Ag8 Sb1 Sn2 [C2/m] was studied in MACE-MPA-0 (machine-learned potential), where its formation energy equals 0.07 eV/atom. Within r2SCAN meta-GGA, Zr3Nb3Ge2Si [P-62m] is found to have a formation energy of -0.52 eV/atom. Within r2SCAN meta-GGA, PtAu [R-3m] is found to have a formation energy of 0.02 eV/atom. Within MACE-MPA-0+D3(BJ) (machine-learned potential), InGa3B4Se8 [P3m1] is found to have a formation energy of -0.17 eV/atom. S4 Se2 Sn2 W1 [P1] (ordered, space group P1) was studied in HSE06 hybrid DFT (remark: doubtful: it includes the strain energy of another functional's geometry), where its formation energy equals -0.42 eV/atom. Within SevenNet-0 (machine-learned potential), Ag1 Se3 Sn2 [Immm] is found to have a formation energy of -0.35 eV/atom. Within HSE06 hybrid DFT, BaSrO2 [P-3m1] is found to have a formation energy of -2.58 eV/atom. Within BLYP, In2 N1 Sr4 [I4_1/amd] (remark: doubtful: it includes the strain energy of another functional's geometry) is found to have a formation energy of -0.70 eV/atom. Within DFT (PBEsol), Co1 Fe1 Ni4 [Pmmm] is found to have a formation energy of -0.04 eV/atom. Within WC, InGa6P3As4 [R3m] (remark: doubtful: it includes the strain energy of another functional's geometry) is found to have a formation energy of -0.31 eV/atom. TaWHf2C4 [C2/m] was studied in r2SCAN meta-GGA, where its formation energy equals -0.77 eV/atom. Be1 Cd6 S2 Te8 Zn3 [P1] was studied in DFT (PBEsol), where its formation energy equals -0.42 eV/atom. Within revTPSS, O4 Pb1 Sr2 [I4/mmm] is found to have a formation energy of -2.04 eV/atom. When O4 Pb1 Sr2 (Pbam) is measured, the formation enthalpy is -1565 kJ/mol (powder, 298.15 K, isoperibol solution calorimetry in 6M HCl). Cs2 I6 Po1 [Fm-3m] was studied in PET-MAD-S 1.6 (machine-learned potential), where its formation energy equals -1.19 eV/atom. Sn2Cd3SeTe4 [Cm] was studied in DFT (PBEsol), where its formation energy equals -0.23 eV/atom. Cu1 P1 Pd1 Te2 [Cmc2_1] was studied in MACE-MPA-0 (machine-learned potential), where its formation energy equals -0.14 eV/atom. O4 Pb1 Pt1 [P2/m] was studied in SevenNet-l3i5 (machine-learned potential), where its formation energy equals -0.62 eV/atom. Hg3 S4 Sn1 [Amm2] was studied in SevenNet-0 (machine-learned potential), where its formation energy equals -0.16 eV/atom. Within r2SCAN meta-GGA, Ti2Rh2ZnGa [C2/m] is found to have a formation energy of -0.69 eV/atom. ordered Cd0.2Hg0.2Zn0.6Se [R3m] was studied in r2SCAN meta-GGA, where its formation energy equals -0.68 eV/atom. Within DFT (PBEsol), VNbO4 [P21/m] is found to have a formation energy of -2.49 eV/atom. Mg2Fe10As3P [C2] was studied in DFT (PBEsol), where its formation energy equals -0.15 eV/atom. Within RPA@r²SCAN, AgBGeS4 [I-4] (remark: doubtful: it includes the strain energy of another functional's geometry) is found to have a formation energy of -0.47 eV/atom. Pd1 Zr3 [Pm-3n] was studied in TM, where its formation energy equals -0.27 eV/atom. Co7 Cu1 N2 [P4/mmm] was studied in LAK (remark: doubtful: it includes the strain energy of another functional's geometry), where its formation energy equals 0.11 eV/atom. Pb2 Se1 Te4 Zn3 [I4mm] was studied in DFT (PBEsol), where its formation energy equals -0.16 eV/atom. Ni3 Pd1 Sn3 [Cm] was studied in DFT (PBEsol), where its formation energy equals -0.24 eV/atom. Ni1 Os2 W1 [P4/mmm] was studied in r2SCAN meta-GGA, where its formation energy equals 0.03 eV/atom. Within SevenNet-0+D3(BJ) (machine-learned potential), Cd1 Mn1 Te2 [R3m] (remark: not the ground state) is found to have a formation energy of -0.21 eV/atom. Within RPA@PBEsol, gupeiite (Fe3Si) (remark: doubtful: it includes the strain energy of another functional's geometry) is found to have a formation energy of -0.24 eV/atom. Measurements on Fe3Si (Fm-3m) find a formation enthalpy of -93.8 kJ/mol (298 K). Within rVV10, Co2 Mn1 Pd1 Pt2 [P4mm] is found to have a formation energy of -0.03 eV/atom. Pt8 Ta1 Zr1 [Cmmm] was studied in r²SCAN-L (remark: doubtful: it includes the strain energy of another functional's geometry), where its formation energy equals -0.35 eV/atom.